Simulation summary

Crystal, Space group, Case, Functional, Result, observed
GaSb (gallium(III) antimonide), "P4₂/mnm, no. 136", -, DFT-HSE06, lattice constant a 7.505 Å; lattice constant c 4.345 Å; density 5.197 g/cm³; mean distance to the nearest neighbour 2.647 Å, "GaSb (sphalerite, F-43m): density = 5.66 g/cm³"
GdGe₂MgPt, "I4̄m2, no. 119", -, DFT-PBEsol, lattice constant a 4.085 Å; lattice constant c 11.09 Å; density 9.367 g/cm³; mean distance to the nearest neighbour 2.620 Å, -
TiTaCu2, P-6m2, -, DFT-r2SCAN, lattice constant a 2.743 Å; lattice constant c 9.077 Å; density 9.992 g/cm³; mean distance to the nearest neighbour 2.743 Å, -
beta-TiBr3, P63/mcm, at 3 GPa, r²SCAN+D3(BJ), lattice constant a 6.272 Å; lattice constant c 5.790 Å; density 4.842 g/cm³; mean distance to the nearest neighbour 2.533 Å; shortest distance from Br to its first shell of neighbours 2.533 Å; longest distance from Br to its first shell of neighbours 2.533 Å, "TiBr3 (P63/mcm) at ambient pressure: a = 6.595, c = 6.095 Å (powder); TiBr3 (rhombohedral, R-3) at ambient pressure: density = 4.24 g/cm³ (X-ray diffraction)"
CaIn2O4, Cmcm, +1% biaxial strain in the (100) plane, DFT-HSE06, lattice constant a 3.182 Å; lattice constant b 10.67 Å; lattice constant c 10.56 Å; density 6.185 g/cm³; mean distance to the nearest neighbour 2.179 Å; shortest distance from Ca to its first shell of neighbours 2.298 Å, -
InSe₂Y, "R3̄m, no. 166", -, DFT-r2SCAN, lattice constant a 4.137 Å; lattice constant c 23.16 Å; density 5.249 g/cm³; mean distance to the nearest neighbour 2.979 Å; mean distance from Y to its 6 nearest neighbours 2.878 Å, -
tetradymite-type Bi₂Se₂Te, -, "biaxial ε∥ = +0.75%, (0001) plane", r²SCAN+D3(BJ), lattice constant a 4.264 Å; lattice constant c 29.56 Å; density 7.528 g/cm³; mean distance to the nearest neighbour 2.948 Å; shortest distance from Bi to its first shell of neighbours 2.875 Å; longest distance from Bi to its first shell of neighbours 3.239 Å, "unstrained Bi2Se2Te (tetradymite structure, R-3m): density = 7.94 g/cm³ (from X-ray cell); unstrained Bi2Se2Te (tetradymite type, R-3m): a = 4.218, c = 29.24 Å"
B8 baria, -, -1.2% [11̄00] uniaxial strain, DFT-r2SCAN, lattice constant a 3.759 Å; lattice constant c 6.624 Å; density 6.223 g/cm³; mean distance to the nearest neighbour 2.722 Å; shortest distance from Ba to its first shell of neighbours 2.722 Å; longest distance from Ba to its first shell of neighbours 2.746 Å, "unstrained BaO (halite, Fm-3m): density = 6.09 g/cm³ (calculated from molar volume)"